Simulation summary

At the HSE03 level, the monoclinic hafnium oxide(001) surface (10.3 Å thin film) shows a calculated band gap of 4.93 eV. Experiment gives bulk HfO2 (monoclinic, P21/c) a band gap of 5.7 eV.

At the hybrid DFT (HSE06) level, the Cd3ZnSSe3(010) surface (Cm) (10.4 Å thin film) shows a calculated band gap of 2.55 eV.

At the HSE06@PBE level, the rutile tin dioxide(001) surface (6.4 Å thin film) shows a calculated band gap of 2.44 eV. Measurements on bulk SnO2 (rutile, P42/mnm) find a band gap of 3.8 eV (powder, UV-vis-NIR diffuse reflectance).

At the HSE06@PBE level, rhombohedral Bi2Se3 (R-3m) shows a calculated band gap of 0.52 eV. When it is measured, the band gap is 0.2 eV (trigonal layered, optical measurement).

At the HSE06@PBE level, Cd6Te4SSe (Cm) shows a calculated band gap of 1.32 eV.

At the MS2 level, a (100) slab of ordered Ba0.8Sr0.2 (slab thickness ca. 11 Å, Miller indices {210} in the underlying cubic lattice, Ca substitution at the outermost Ba positions) shows a calculated band gap of 0.00 eV.

According to PBEsol+D3(BJ), the Cd2AsBr(11-20) surface (P3m1) (8.9 Å thin film) has a calculated band gap of 0.82 eV.

At the DFT (PBEsol) level, the AuAg(10-11) surface (R-3m) (5.0 Å thin film) shows a calculated band gap of 0.00 eV.

According to HSE06@PBE, AlIn2Ga9N12 (P31m) has a calculated band gap of 2.74 eV.

At the DFT-LDA level, KYC4 (C2/m) shows a calculated band gap of 2.06 eV.

According to PBE+rVV10L, W (tungsten) (Pm-3n) has a calculated band gap of 0.00 eV. Experimentally, W (Pm-3n) has a band gap of 0 eV (β, a metal, no gap).

At the HSEsol level, Cu4Br3Cl (P-43m) shows a calculated band gap of 2.15 eV.

According to DFT-LDA, In2AsP (P3m1) has a calculated band gap of 0.00 eV.

At the DFT (r2SCAN) level, the SnGe4Si(11-20) surface (P3m1) (H-capped slab of thickness 6.1 Å) shows a calculated band gap of 1.53 eV.

At the HSE06@PBE level, the ordered Mg0.5Cd0.5Te(11-20) surface (R3m) (9.2 Å thin film) shows a calculated band gap of 2.60 eV.

According to hybrid DFT (HSE06), the (010) surface of TiPtSi (Pnma) (3.8 Å film) has a calculated band gap of 0.22 eV.

According to DFT (PBEsol), the CGeSi6(11-20) surface (P3m1) (9.2 Å thin film) has a calculated band gap of 0.39 eV.

According to HSE03, ordered Sb2Se1.5Te1.5 (C2/m) has a calculated band gap of 0.00 eV. As measured, Sb2Se1.5Te1.5 (alloy) has an optical gap of 0.09 eV (optical properties).

According to DFT (PBE), the TaW2Mo2(110) surface (I4/mmm) (4.5 Å thin film) has a calculated band gap of 0.00 eV.

At the AM05 level, the HfSnS4(010) surface (Pc) (18.9 Å thin film) shows a calculated band gap of 0.48 eV.

According to HSE06@PBE, the hexagonal gallium phosphide(10-10) surface (6.7 Å thin film) has a calculated band gap of 2.27 eV. Experimentally, GaP (P63mc) has a band gap of 2.19 eV (nanostructure, film, 10 K, photoluminescence excitation).

At the DFT (PBEsol) level, a 2D sheet of ordered GeSe0.5S0.5 shows a calculated band gap of 0.97 eV.

According to DFT (r2SCAN), NbPS (C2/m) has a calculated band gap of 0.00 eV. In experiments on NbPS (Immm), the band gap is 0 eV (a metal, no gap).

According to WC, cubic antiperovskite Ca3NSb has a calculated band gap of 0.35 eV.

At the BLYP level, Fe3CoPdNi (Amm2) shows a calculated band gap of 0.00 eV.

At the PBE0@PBE level, AlGa3AsP3 (R3m) shows a calculated band gap of 2.57 eV.

According to PBE0@PBE, ordered In0.75Ga0.25Se (Pm) has a calculated band gap of 1.61 eV.

At the DFT (PBEsol) level, the Sc5N4P(001) surface (I4/m) (9.5 Å thin film) shows a calculated band gap of 0.00 eV.

At the PBEsol+D3(BJ) level, the CaMg2Bi2(0001) surface (P-3m1) (22.8 Å thin film) shows a calculated band gap of 0.66 eV.

According to DFT (r2SCAN), the D03-ordered triiron aluminide(110) surface (8.1 Å thin film) has a calculated band gap of 0.00 eV. In experiments on bulk Fe3Al (Fm-3m), the band gap is 0 eV (metallic, no gap).

At the DFT-LDA level, TiMoN2 (P-6m2) shows a calculated band gap of 0.00 eV.

According to DFT (PBE), the (010) surface of Au2O3 (Fdd2) (6.4 Å film) (remark: doubtful: the gap is so narrow that the bands may be crossed or inverted) has a calculated band gap of 0.14 eV.